DFT results

At the r²SCAN level, trigonal lithium zinc nitride Li6Zn3N4 (P-3m1, trigonal) shows a mean atomic volume of 9.8 A^3/atom.

At the r²SCAN level, orthorhombic V2SiO4 (Pmma, orthorhombic) shows a mean atomic volume of 10.1 A^3/atom.

At the r²SCAN+U level, monoclinic strontium cerium platinum oxide Sr2CePtO6 (P21/c, monoclinic) shows a mean atomic volume of 14.1 A^3/atom.

According to r²SCAN, monoclinic CuAlGeSiP4 (Pc, monoclinic) has a mean atomic volume of 18.9 A^3/atom.

At the r²SCAN+U level, rhombohedral BaV(BO3)2 (R-3, rhombohedral) shows a mean atomic volume of 11.8 A^3/atom.

According to r²SCAN+rVV10, tetragonal silver tungsten sulfide Ag4WS5 (I-4, tetragonal) has a mean atomic volume of 22.0 A^3/atom.

According to r²SCAN, orthorhombic Sr2Sb2O7 (Imma, orthorhombic) has a mean atomic volume of 13.6 A^3/atom.

According to r²SCAN+rVV10, monoclinic Ba-La-Ga compound BaLa3Ga4 (P21/m, monoclinic) has a mean atomic volume of 29.0 A^3/atom.

According to r²SCAN, tetragonal sodium cerium mercury fluoride Na2CeHgF8 (P4/nmm, tetragonal) has a mean atomic volume of 13.7 A^3/atom.

According to r²SCAN+rVV10, orthorhombic tin selenide Sn2Se3 (Pnma, orthorhombic) has a mean atomic volume of 27.0 A^3/atom.

At the r²SCAN level, rhombohedral Zr2CS (R-3m, rhombohedral) shows a mean atomic volume of 15.7 A^3/atom. Experiment gives Zr2CS (P63/mmc) a volume of 15.12 Å³/atom (diffraction).

According to r²SCAN, triclinic lead chromium osmium oxide Pb8Cr7OsO32 (P1, triclinic) has a mean atomic volume of 14.8 A^3/atom.

At the r²SCAN+rVV10 level, BiPtO (P4/nmm) shows a mean atomic volume of 17.9 A^3/atom.

At the r²SCAN level, rhombohedral lead lutetium bismuth telluride PbLu6Bi9Te24 (R3m, rhombohedral) shows a mean atomic volume of 35.6 A^3/atom.

According to r²SCAN, orthorhombic NiBO3 (Cmcm, orthorhombic) has a mean atomic volume of 8.6 A^3/atom.

At the r²SCAN level, tetragonal potassium iridium germanide KIrGe (P4/nmm, tetragonal) shows a mean atomic volume of 24.1 A^3/atom.

At the r²SCAN level, tetragonal Cr-Fe-Pt compound CrFe2Pt4 (P4/mmm, tetragonal) shows a mean atomic volume of 14.2 A^3/atom.

According to r²SCAN, hexagonal Hf4AsN4Te (P-6m2, hexagonal) has a mean atomic volume of 15.8 A^3/atom.

According to r²SCAN, hexagonal Zr-Co-Al compound Zr6CoAl2 (P-62m, hexagonal) has a mean atomic volume of 20.2 A^3/atom.

According to r²SCAN, monoclinic lithium gold titanium oxide LiAu3Ti2O6 (C2/m, monoclinic) has a mean atomic volume of 12.2 A^3/atom.

According to r²SCAN, monoclinic calcium nickel germanide CaNiGe (P21/c, monoclinic) has a mean atomic volume of 19.2 A^3/atom.

According to r²SCAN, rhombohedral magnesium platinum oxide Mg2Pt3O8 (R-3m, rhombohedral) has a mean atomic volume of 11.7 A^3/atom.

At the r²SCAN+U level, triclinic K2CoCr4O14·2H2O (P-1, triclinic) shows a mean atomic volume of 13.4 A^3/atom.

At the GGA-PBEsol level, cubic antiperovskite La3AlN shows a mean atomic volume of 25.4 A^3/atom.